Calculated properties

Crystal	Symmetry	System	Theory	Result	lab value
FeVO4	F-43m	-	PBE+U	net magnetic moment 0.00 μB per atom	-
S₃Se₂TeW₃	P2₁	-	r2SCAN+rVV10	density 8.41 g/cm³; energy above competing phases 15 meV/atom; cohesive energy 5.37 eV/atom	-
Rb3Na2Lu5O10	P-1	-	r²SCAN	density 7.22 g/cm³; energy above competing phases 54 meV/atom; cohesive energy 5.66 eV/atom	-
AsBeNa	P-6m2	-	r²SCAN	volume 19.0 Å³ per atom	AsBeNa (P63/mmc): volume = 18.85 Å³/atom (diffraction)
Na2AgMnCl6	P21/c	-	r2SCAN+U	density 3.14 g/cm³; energy above competing phases 6 meV/atom; states at Fermi level 0.16 per eV per atom	-
CoGeIrMn	F-43m	-	r²SCAN	formation energy -0.35 eV per atom	-
Ba4Bi2Cu2O9	Pmmm	-	r²SCAN	density 6.95 g/cm³; energy above competing phases 194 meV/atom; cohesive energy 4.50 eV/atom; states at Fermi level 0.20 per eV per atom	-
CuF₄Rb₂	P2₁/c	-	r2SCAN+rVV10	theoretical least direct gap 2.58 eV	-
F₆ReTl₂	Fm-3m	-	PBEsol, on the structure from r2SCAN+rVV10	electronic permittivity in PBEsol 3.13	-
ordered MnSe₀.₅S₀.₅	R-3m	-	HSE	net magnetic moment 0.00 μB per atom	-
CrO₅S	P-1	-	r2SCAN+U	formation energy -1.69 eV per atom	-
Ba₂F₆Mg	I4/mmm	-	r²SCAN	formation energy -4.07 eV per atom	-
CdMoTeO6	P-421m	-	HSE	theoretical band gap 4.38 eV	band gap = 3.59 eV (tetragonal)
Br₇Ir₃Se	P3m1	-	r2SCAN+rVV10	formation energy -0.36 eV per atom	-
Cs₂FeO₃	C2/c	double counting: following, kelvin: 600	PBEsol+DMFT at 600 K	magnetic ions' share of the states at the poorer edge of that gap 39 %	-
Al₂As₂K₂O₇	R-3m	-	r2SCAN+rVV10	density 3.07 g/cm³; energy above competing phases 28 meV/atom; cohesive energy 5.06 eV/atom	-
Cs2RbNiO3	Amm2	-	r²SCAN	volume 23.5 Å³ per atom	-
Ba₄CoO₅	P4/nmm	-	r²SCAN	theoretical least direct gap 0.85 eV	-
Ni₂PdSe₃	P6₃/mcm	-	r²SCAN	largest atomic moment 1.03 μB; magnetisation 0.00 T; size of the spin polarisation at Fermi level 0.0 %; lead of parallel spins over the best other order -115 meV per magnetic atom	-
F₄HgRb₂	I4/mmm	-	r²SCAN	formation energy -2.38 eV per atom	-
Br₁₂Cs₄Sn₃	P4/m	-	r2SCAN+rVV10	volume 36.4 Å³ per atom	-
Ba₂NdZn₆	Imma	-	r²SCAN	volume 25.3 Å³ per atom	-
Lu2Ge3O6N2	C2/m	-	GGA-PBE	net magnetic moment 0.00 μB per atom	-
K₃N₃O	P4/mmm	-	r2SCAN+rVV10	theoretical least direct gap 0.70 eV	-
Bi₆O₇Se₂	C2	-	r2SCAN+D4	density 9.01 g/cm³; energy above competing phases 72 meV/atom	-
Al₅Cs₂F₁₇	Immm	-	r2SCAN+rVV10	net magnetic moment 0.00 μB per atom	-
NH4Cu2F5	Cc	-	r²SCAN	theoretical least direct gap 1.27 eV	-
LiMn2BO6	Fdd2	-	r2SCAN+U	density 4.32 g/cm³; energy above competing phases 123 meV/atom	-
Gd₆S₁₁	Pm	-	GGA-PBE	largest atomic moment 6.90 μB; magnetisation 0.00 T; lead of parallel spins over the best other order -2.7 meV per magnetic atom	-
CsRh₃S₄	P6/mmm	-	r2SCAN+rVV10	volume 24.3 Å³ per atom	-
MgZr	P-6m2	-	GGA-PBE	volume 22.4 Å³ per atom	-
S₃Sc₂	Immm	-	diffusion Monte Carlo on cohesion (with LDA's fixed nodes)	cohesive energy by diffusion Monte Carlo 5.41 eV per atom	S3Sc2 (Fddd): cohesive energy = 5.71 eV per atom (heats of formation)